- GaAl2N3 (space group I4/mmm): PBE orientationally averaged effective hole mass (harmonic average) 0.754 m_0
- MgZnO2 (magnesium zinc oxide) (space group #166): LDA+U calculated lowest direct bandgap 4.335 eV; vs experiment: MgZnO2 (alloy, P63mc): band gap = 4.5 eV (film)
- TaTiAl6 intermetallic (space group #65): LDA bulk modulus B_0 132 GPa
- chalcopyrite CdSnAs2 (space group I-42d): PET-OMAD-S (machine-learned potential) bulk modulus B_0 54 GPa